BeCO3 (P4122) was studied in HSE, where its theoretical band gap Eg equals 8.11 eV.
Within HSE, ordered MoTe1.5Se0.5 (Cmce) is found to have a theoretical lowest direct bandgap of 1.31 eV and a theoretical band gap in the presence of spin-orbit coupling of 1.18 eV.
Cd14SiTe16 (I-42m) was studied in r²SCAN+rVV10, where its E_form equals -0.43 eV atom⁻¹.
Y6Dy9H4O15F11 (Cm) was studied in r²SCAN, where its volume per atom equals 12.9 A^3/atom.
AlGaBeO4 (Pnma) was studied in GGA-PBEsol, where its total magnetic moment per atom equals 0.00 μB per atom.
Si4O7Te (P-62c) was studied in r²SCAN, with faces that a learned potential relaxed and DFT didn't, where its 5 nm particle formation energy from slabs optimized with a machine learning potential rather than DFT equals -2.439 eV atom⁻¹.
Experimentally, Bi (R-3m) has a volume of 35.38 Å³/atom (diffraction). Within r²SCAN+rVV10, Bi (C2/m) is found to have a volume per atom of 33.2 A^3/atom.
NbAsO4 (Pnma) was studied in r²SCAN+D4, where its crystal density equals 4.69 g/cm³ and its formation energy ΔEcp relative to the most competing phases equals 16 meV atom⁻¹.
Ti8O15 (P-1) was studied in r²SCAN (remark: the magnetic order is undecided), where its total magnetic moment per atom equals 0.04 μB per atom.
Within r²SCAN, against HSE06's band edges, the Cu interstitial in MgCaO2 (Pmmn) is found to have a donor level below the CBM of 0.68 eV, a deepest defect level measured from the nearest band edge of 1.26 eV and an acceptor level position above Ev of 5.28 eV.
Ni4CuCa3Sr3O15 (P1) (element: Ni) was studied in PBEsol+U+V (U and V by linear response), where its maximum atomic moment m_max within PBEsol+U+V equals 1.07 μ_B.
Within r²SCAN+rVV10, the (311) surface plane of rocksalt LaO is found to have a surface energy per unit area of 1.28 J m-2.
Hf11Sc15N27 (P3m1) was studied in r²SCAN+rVV10, where its weighted surface energy of the Wulff shape equals 0.92 J m-2, its proportion of the equilibrium particle surface occupied by the dominant facet type equals 79 %, its flatness of the equilibrium crystal habit equals 7.06, its degree of elongation of the equilibrium particle shape equals 1, its equilibrium morphology sphericity equals 0.51 and its 5 nm particle formation energy equals -2.004 eV atom⁻¹.
The O interstitial in TiSi (Cmcm) was studied in r²SCAN, where its O binding energy (one added atom) equals 1.46 eV, its ΔV on adding one O atom equals 8.0 Å^3 and its net spin moment change of the simulation cell after inserting one oxygen atom equals 0.00 μ_B.
Re3CO (P-3m1) was studied in r²SCAN, where its crystal density equals 16.37 g/cm³, its formation energy ΔEcp relative to the most competing phases equals 11 meV atom⁻¹, its energy of cohesion equals 7.15 eV atom⁻¹ and its DOS at the Fermi level equals 0.11 per eV per atom.
Within r²SCAN+rVV10, TaGa2Al (I-4m2) is found to have a crystal density of 9.36 g/cm³, a formation energy ΔEcp relative to the most competing phases of -16 meV atom⁻¹, an energy of cohesion of 4.84 eV atom⁻¹ and a DOS at the Fermi level of 0.14 per eV per atom.
Sn3O4F4 (C2/c) was studied in an optimally tuned hybrid with spin-orbit coupling, where its theoretical band gap Eg equals 5.16 eV.
ilmenite-type ZnGeO3 was studied in DD-r²SCANH with spin-orbit coupling, where its theoretical band gap Eg equals 5.61 eV.
Nb4Ti2N3Cl5F (Cm) was studied in r²SCAN+D4, where its crystal density equals 4.81 g/cm³, its formation energy ΔEcp relative to the most competing phases equals 118 meV atom⁻¹ and its DOS at the Fermi level equals 0.34 per eV per atom.
Within r²SCAN, Fe6GeSb3 (Cmcm) is found to have a volume per atom of 16.2 A^3/atom.
The (100) surface of TiTa3Si2 (Cmmm) was studied in GGA-PBEsol, where its surface energy per unit area equals 2.85 J m-2.
Within r²SCAN, half-Heusler PtHfGe is found to have a total magnetic moment per atom of 0.00 μB per atom.
Within r²SCAN+rVV10, IrSb2 (P2_1/c) is found to have a B0 of 134 GPa.
Within r²SCAN, Zn2Ni3Lu6 (I4/mmm) is found to have a crystal density of 10.39 g/cm³, a formation energy ΔEcp relative to the most competing phases of 32 meV atom⁻¹, an energy of cohesion of 4.26 eV atom⁻¹ and a DOS at the Fermi level of 0.65 per eV per atom.
Pt4U2Cs (Immm) was studied in r²SCAN, where its volume per atom equals 24.4 A^3/atom.
Within r²SCAN+rVV10, Sr6Zn3Ga2Sn2Se16 (I213) is found to have a modulus of rigidity of 20 GPa and a Young's modulus of elasticity of 52 GPa.
AcRbSiO4 (Pnma) was studied in r²SCAN, where its B0 equals 92 GPa.
Within r²SCAN+rVV10, Al5MnAg8K2F28 (P4/m) (remark: the magnetic order is undecided) is found to have a highest magnetic moment on any atom of 3.24 μ_B, a Js of 0.08 T and an energy of the lowest non-ferromagnetic order relative to the ferromagnetic state of 0.0 meV per magnetic atom.
Within r²SCAN, the (118) surface plane of RuMo2Ti2 (I4/mmm) is found to have a work function of 3.71 eV.
A neutral vacant Ba site in PtBaSi3 (I4mm) (Ba-rich) was studied in r²SCAN, where its defect formation energy equals 3.63 eV.
The (001) surface plane of Al2Ni3Ge (P4/mmm) (spin-restricted) was studied in r²SCAN, where its work function equals 4.79 eV.
Within r²SCAN, Fe3VB4 (P2_1/m) is found to have a total magnetic moment per atom of 0.00 μB per atom.